Simulation summary

crystal & symmetry & system & theory & result & measured \\
\hline
Co4W4Si7 & I4/mmm & - & DFT (PBE) & highest spin moment of any atom 0.000 μ_B & - \\
AgCrS2 & R3m & +0.75% uniaxial strain along [1-100] & DFT (PBEsol) & volume per atom 17 A^3/atom & unstrained AgCrS2 (R3m): volume = 17.93 Å³/atom (4 K, diffraction) \\
CaMg2PBi & P3m1 & +3.6% biaxial strain in the (11-20) plane & GW (G₀W₀@LDA) & theoretical smallest direct gap 0.516 eV & - \\
Cu2InGaO4 & P-3m1 & +1.2% uniaxial strain along [1-100] & DFT (PBEsol) & mean transverse strain ε_trans -0.315 % & - \\
β-lithium aluminide & Fd-3m & under biaxial strain of -2% in the (111) plane & r2SCAN meta-GGA & volume per atom 15 A^3/atom & - \\
hexagonal lanthanum oxide & P-3m1 & - & WC & volume per atom 16 A^3/atom & La2O3 (Ia-3): volume = 18.62 Å³/atom (diffraction) \\
TiSiC2 & P3m1 & under biaxial strain of +3% in the (0001) plane & DFT (PBEsol) & electron band mass 0.82 m_e & - \\
In2GaAlN4 & P3m1 & P3m1 chemical order, 30% hetero-pairs & PET-OMAD-S (machine-learned potential) & volume per atom 13 A^3/atom & - \\